DFT results

compound	symmetry	case	functional	work function [eV]	measured
tantalum niobium tungsten oxide (TaNb2WO8)	Cmm2, no. 35	(0 1 0) surface plane, 3.5 Å slab	PBE	4.90	-
Co-Fe compound CoFe	R-3m, no. 166	(11-20) surface plane, 6.2 Å slab	PBEsol	4.37	-
Zr-Al compound Zr3Al	-	film, in (0001) orientation,, thickness ~10 Å, Hf replacing the outermost Zr atoms	r2SCAN	4.25	-
Cu3Si	-	(100) film, about 7 Å thick	PBE	4.59	-
rhombohedral graphite (carbon)	R-3m, no. 166	two-dimensional (2D) nanosheet, 2-layer slab	LDA	4.46	C (graphene, P63/mmc): work function 4.34 eV (monolayer, film)
rhombohedral bismuth	R-3m, no. 166	(0001) surface plane, 11.5 Å slab	PBE	4.02	Bi (R-3m): work function 4.4 eV (average of many determinations)
barium zinc arsenide (BaZn2As2)	-	film, in (101) orientation,, roughly 12 angstroms thick, using the ordered phase's crystallographic axes, outermost arsenic atoms replaced by bismuth	PBE	3.58	-
monteponite (cadmium oxide)	-	(0 0 1) surface plane, 12.0 Å slab	optB86b-vdW	5.18	-
WRuN	P4/nmm	(100) surface, 7.1 Å film	PBE	4.59	-
Hf4PdCd	C2/m	(100) surface, 5.9 Å film	PBEsol	3.31	-
HfWO4	Cmmm	(010) surface, 3.5 Å film	PBE	4.51	-
MgSc2Ga2	P4/mbm	(100) surface, 10.9 Å film	PBEsol	3.62	-
TiMoGe2	P-6m2	(010) surface, 6.1 Å film	PBE	3.82	-
ordered Hf0.8Zr0.2N	Immm, no. 71	(0 1 0) surface plane, 9.1 Å slab	PBE	2.19	-
silver copper antimonide (Ag2CuSb)	Pmn21, no. 31	(1 0 0) surface plane, 9.2 Å slab	PBE+D3(BJ)	4.27	-
InBi (indium bismuthide)	P63/mmc, no. 194	(10-10) surface plane, 10.8 Å slab	PBEsol	4.47	-